## NbSe3TeW [P3m1]
vdW-DF results
density of states within about 0.2 eV of the Fermi energy: 0.526 states/eV per atom

## GeSi [Fm-3m]
CHGNet 0.3.0 (machine-learned potential) results
Voigt–Reuss–Hill shear modulus: 22.12 GPa
modulus of elasticity (Hill average): 61.73 GPa
elastic stiffness coefficient c11: 151.3 GPa
elastic stiffness coefficient c12: 71.79 GPa
elastic stiffness coefficient c44: 14.62 GPa
polycrystalline Poisson's ratio ν (Hill average): 0.395

## TiSi3O8 [P-4]
MACE-MPA-0 (machine-learned potential) results
formation energy per atom: -3.00 eV/atom

## C4VZr5 [P-3m1], lattice fixed to that of Ti5VC4
DFT-PBEsol results
density of states within about 0.2 eV of the Fermi energy: 0.280 states/eV per atom

## C54 TiSi2 [Fddd], +3% uniaxial strain along [001]
DFT-PBE results
volume: 14.5 Å^3/atom
experimental value: unstrained TiSi2 (Fddd): volume 14.14 Å³/atom (diffraction)

## AgCu3In2 [Amm2], biaxial ε_∥ = +1.2%, (001) plane
PW91 results
density of states within about 0.2 eV of the Fermi energy: 0.256 states/eV per atom

## HgCd3S3Se [P3m1]
Stillinger-Weber (force field) results
volume: 25.6 Å^3/atom

## Cd4Hg4S7Se [Pm], biaxial ε_∥ = +1%, (001) plane
DFT-PBEsol results
volume: 25.8 Å^3/atom

## Hf2Ni2Sn [P4/mbm], +1% [001] uniaxial strain
DFT-PBE results
density of states within about 0.2 eV of the Fermi energy: 0.435 states/eV per atom
E(ε) − E(0): 0.621 meV/atom
uniaxial stress (+ tensile, − compressive): 1.149 GPa

## EuSr [Cmmm]
PBE+D3(BJ)+U results
density of states within about 0.4 eV of the Fermi energy: 1.078 states/eV per atom
maximum atom-resolved spin moment: 6.837 Bohr magnetons

## Cr2O14Sr5V3 [P1]
PBE+U results
calculated E_g sampled on the k-grid (possibly larger than the full-zone gap, set to 0 when less than 0.1 eV): 0.69 eV

## AlSb2Tl [P-4m2]
DFT-PBEsol results
unit cell dimension a: 4.521 Å
lattice parameter c: 6.417 Å
density: 6.013 g/cm^3
average nearest-neighbor distance: 2.734 Å
minimum distance from Tl to its nearest neighbors: 2.855 Å
distance from Tl to its farthest first-shell neighbor: 2.855 Å